- ordered BaZr₀.₅Ti₀.₅O₃ (space group P4/mmm), external pressure of 8 GPa: PBE+U electron effective mass 0.59 m_0
- TaPt₃Se₈ (space group P2/m), +2.4% (100) biaxial strain: PBE+D3(BJ) distance from selenium to the furthest atom in its first coordination sphere 2.623 Å, ε_⊥ (normal to the (100) plane) -3.616 %
- NbAs (space group I4₁md): HSE06 hybrid DFT theoretical electronic band gap 0.00 eV [experimental value: band gap 0 eV (metallic, no gap)]
- Pb3Sn2TiO9 (space group Pm): DFT (PBEsol) a-axis length 4.118 Å, lattice parameter b 4.029 Å, unit-cell parameter c 12.09 Å, theoretical density 8.702 g/cm³, average nearest-neighbour interatomic distance 2.060 Å, interaxial angle β in the conventional cell 90.64 °
- hexagonal diamond Sn: AM05 (remark: doubtful) density of states within about 0.2 eV of the Fermi energy 0.043 states/eV per atom
- LuGaAl₂O₆ (space group C2/m): DFT (PBEsol) electron effective mass 0.37 m_0
- Sr2ZrTiO6 (space group P4mm): r2SCAN+rVV10 heat of formation -3.55 eV/atom
- CsLaSn₂O₆ (space group I4̄2m): DFT (PBE) electron effective mass 0.26 m_0
- CaZn₂PSb (space group Pmmm): DFT (PBEsol) heat of formation -0.38 eV/atom
- Re (space group P6₃/mmc), +1% uniaxial deformation along [0001]: DFT (PBE) a-axis length 2.769 Å, unit-cell parameter c 9.041 Å, theoretical density 20.61 g/cm³, average nearest-neighbour interatomic distance 2.768 Å, shortest Re–neighbor distance in the first coordination shell 2.768 Å, distance from rhenium to the furthest atom in its first coordination sphere 2.769 Å [experimental value: unstrained Re (hcp, P63/mmc): density 21.02 g/cm³ (293 K)]
- ordered Sn₀.₆Ge₀.₂Si₀.₂ (space group R3m), -1% (0001) biaxial strain: PET-OMat-S (machine-learned potential) mean atomic volume 30.0 Å3/atom
- Pb₄C₃Ge (space group P4̄m2), -2% (001) biaxial strain: SevenNet-0 (machine-learned potential) (remark: doubtful: it relaxed to a cell whose proportions differ from the given one's by over 8%) mean atomic volume 22.2 Å3/atom
- ordered Al₀.₁₂₅In₀.₁₂₅Ga₀.₇₅Sb (space group F4̄3m): LAK theoretical direct gap E_g,dir 0.583 eV
- beta-tridymite SiO2 (space group P63/mmc), -3% uniaxial strain along [1-100]: non-SCC DFTB (tight binding) mean atomic volume 16.1 Å3/atom [experimental value: unstrained SiO2 (P63/mmc): volume 15.23 Å³/atom (diffraction)]
- Ru₃CoAl₆ (space group P3m1): DFT (PBEsol) density of states within about 0.2 eV of the Fermi energy 0.507 states/eV per atom
- L12 LaSn₃: rev-vdW-DF2 (remark: doubtful) density of states within about 0.2 eV of the Fermi energy 0.556 states/eV per atom, mean magnitude of the group velocity on the Fermi surface 6.073 10⁵ m/s
- ZnMn2Se4 (space group Fd-3m): DFT (PBEsol) magnetic moment per atom 1.08 Bohr magnetons per atom
- Ag₃Cu₂NiSn₂ (space group Pmm2), -1% (010) biaxial strain: DFT-LDA density of states within about 0.2 eV of the Fermi energy 0.342 states/eV per atom, ⟨σ_∥⟩ (tension positive) -1.675 GPa
- ZrSSe, sheet, on the lattice of PtSSe: DFT (PBE) ionisation energy 5.67 eV
- GeBiSbSe₄, two-dimensional (2D) nanosheet: DFT-LDA average nearest-neighbour interatomic distance 2.764 Å, separation of the outermost nuclei along the surface normal 10.28 Å, a-axis length 3.965 Å, avg. 1NN shell distance (Se site) 2.867 Å
- NbWVSi₆ (space group Fmm2): rev-vdW-DF2 density of states within about 0.2 eV of the Fermi energy 0.322 states/eV per atom
- ordered Si₀.₅Ge₀.₂₅Sn₀.₂₅ (space group P4̄m2), +1% (110) biaxial strain: GFN1-xTB (tight binding) (remark: without LO-TO splitting) highest Γ-point phonon frequency 348 cm⁻¹
- Ga₂Al₂N₃As (space group P3m1): DFT (PBEsol) (remark: doubtful: it includes the strain energy of another functional's geometry) heat of formation -0.65 eV/atom
- WSnSe₄ (space group P6̄m2): rev-vdW-DF2 a-axis length 3.515 Å, unit-cell parameter c 12.94 Å, theoretical density 7.421 g/cm³, average nearest-neighbour interatomic distance 2.657 Å
- BaCd₂S₃ (space group Cmmm): DFT (PBEsol) a-axis length 5.199 Å, lattice parameter b 15.07 Å, unit-cell parameter c 4.139 Å, theoretical density 4.693 g/cm³, average nearest-neighbour interatomic distance 2.626 Å
- Rb₆TiVO₇ (space group Pc): r2SCAN meta-GGA maximum local spin moment 0.890 Bohr magnetons
- Mn6AuZnN2 (space group P4/mmm): SCAN density of states within about 0.2 eV of the Fermi energy 0.503 states/eV per atom, electron spin polarization in an energy window around E_F -12.36 %, maximum local spin moment 3.371 Bohr magnetons
- Ta₂NbCN₂ (space group P3m1): MS2 (remark: doubtful: it includes the strain energy of another functional's geometry) heat of formation -0.86 eV/atom
- LaAgW₂O₈ (space group C2/m), -1% (001) biaxial strain: DFT (PBEsol) distance from oxygen to the furthest atom in its first coordination sphere 2.118 Å, ε_⊥ (normal to the (001) plane) 1.015 %
- RbMnBi (space group P4/nmm): HSE06 hybrid DFT theoretical electronic band gap 1.03 eV
- ordered PbS₀.₂Te₀.₈ (space group I4/mmm), +1.5% (001) biaxial strain: PET-OMat-S (machine-learned potential) mean atomic volume 34.7 Å3/atom
- Zn5Se4Te (space group I-4m2): HSE06 hybrid DFT theoretical electronic band gap 2.08 eV